Simulation summary

Q: What does r2SCAN give for InGa2N3 (P3m1) (+2.4% biaxial strain in the (0001) plane, other dimensions held)?
A: The mean nearest-neighbor separation is 1.994 angstrom, the shortest bond length from Ga to its first coordination sphere is 1.938 angstrom and the maximum first-shell bond length around gallium is 2.044 angstrom.

Q: What does rigid-ion Morse (force field) give for ordered Mg0.5Zn0.5O (P-4m2, no. 115) (ε = +2% along [001], all other strain components zero)?
A: The strain-induced change in total energy is 2.231 meV per atom and the σ (uniaxial, tension positive) is 2.989 GPa.

Q: What does PBEsol give for ZrScRh10 (C2/m) (-1.5% uniaxial strain along [100]) (remark: without LO-TO splitting)?
A: The highest Γ-point phonon frequency is 257 cm⁻¹.

Task: estimate the PBEsol result for PbSc2RuO6 (R3, no. 146) ((0001) plane strained biaxially by +2%, remaining dimensions unchanged).
Answer: electronic DOS in a window of about ±0.2 eV centered on the Fermi energy 0.484 states/eV per atom, spin polarization near the Fermi level -99.48 %, largest on-site spin moment 1.177 μB, strain-induced change in total energy 11.27 meV per atom and mean in-plane stress σ_∥ (positive = tensile) 6.952 GPa

Q: What does PBEsol give for tetragonal yttrium dicarbide (I4/mmm, no. 139) (ε = +2% along [110], all other strain components zero)?
A: The calculated band gap E_g is 0.00 eV.
When unstrained YC2 (I4/mmm) is measured, the band gap is 0 eV (a metal, no gap).

Task: estimate the PBEsol result for HfCu2In (Fm-3m, no. 225).
Answer: mean atomic volume 15.7 Å3/atom

Q: What does LDA give for Al6MoWCo4 (I4/mmm, no. 139)?
A: The calculated band gap E_g is 0.00 eV.

Task: estimate the PBEsol result for La3Al4Ge2 (P-62m, no. 189).
Answer: elastic stiffness c33 127.7 GPa, elastic stiffness c44 66.61 GPa, Voigt-Reuss-Hill Poisson ratio ν_VRH 0.262, polycrystalline P-wave velocity 4.828 km/s, v_t (polycrystal) 2.740 km/s and Debye temperature Θ_D from the average sound velocity 322.0 K

Task: estimate the HSE06 result for Sn3Ge5 (Pmm2).
Answer: ΔH_f 0.06 eV/atom

Task: estimate the MACE-MPA-0 (machine-learned potential) result for TaCu (P-6m2, no. 187).
Answer: ΔH_f 0.28 eV/atom

Q: What does PBEsol give for RbGaF4 (P4/mmm)?
A: The electron band mass is 0.51 m₀.

Q: What does r2SCAN give for In5Al2Sb7 (R3m)?
A: The ΔH_f is -0.23 eV/atom.

Task: estimate the SCAN result for ordered Sr0.75Ba0.25O (Pm-3m, no. 221) (remark: doubtful: it includes the strain energy of another functional's geometry).
Answer: ΔH_f -2.96 eV/atom

Task: estimate the r2SCAN+rVV10+SOC result for Ta3Mn3Ir3Al2Tl (Imm2, no. 44) (-0.75% equibiaxial strain in (001)).
Answer: mean atomic volume 14.4 Å3/atom

Q: What does r2SCAN+D3(BJ) give for BAl3N2As2 (Cm, no. 8)?
A: The mean atomic volume is 13.8 Å3/atom.

Q: What does PBEsol give for KRhS2 (P-3m1, no. 164) (remark: doubtful)?
A: The ε_∞ (isotropic average) is 9.891, the κ_L (⊥ c, 300 K) is 19.09 W/m·K, the lattice contribution to the c-axis thermal conductivity at 300 K is 4.266 W/m·K and the directionally averaged long-wavelength refractive index is 3.145.

Q: What does HSE06 give for HgCd3STe3 (Amm2)?
A: The calculated E_g^dir is 0.525 eV and the harmonic mean of the directional hole effective masses is 0.191 m₀.

Q: What does r2SCAN give for FeCu4S4 (I-42m, no. 121)?
A: The ΔH_f is -0.40 eV/atom.

Q: What does SevenNet-0 (machine-learned potential) give for CaNbO3 (R-3c, no. 167)?
A: The mean atomic volume is 12.8 Å3/atom.

Task: estimate the r2SCAN result for NaCl-type barium oxide ((001) plane strained biaxially by +1%, remaining dimensions unchanged) (remark: doubtful: two programs disagree under PBEsol; without LO-TO splitting).
Answer: highest Γ-point phonon frequency 111 cm⁻¹
In experiments on unstrained BaO (Fm-3m), the highest zone-centre phonon is 146 cm⁻¹ (infrared TO mode).

Task: estimate the PBEsol result for Rb2CaCl2I2 (I4/mmm).
Answer: ΔH_f -2.01 eV/atom

Task: estimate the PBEsol result for BaMg2P2O8 (P-3, no. 147) (remark: without LO-TO splitting).
Answer: highest Γ-point phonon frequency 1164 cm⁻¹

Q: What does PBEsol give for MoSi2-type Ti2Zn?
A: The mean atomic volume is 15.7 Å3/atom.

Task: estimate the DD-r2SCANH result for chalcopyrite silver gallium sulfide (I-42d, no. 122) (ε_[001] = +1.5%, uniaxial).
Answer: calculated band gap E_g 2.60 eV
When unstrained AgGaS2 (I-42d) is measured, the band gap is 2.7 eV (77 K, photoluminescence excitation).